How well do first-principles methods describe KGdMo2O8 (Pbcn)?

Volume: calculated: r2SCAN 15.72 Å³/atom | measured: 15.51 Å³/atom (293 K, diffraction)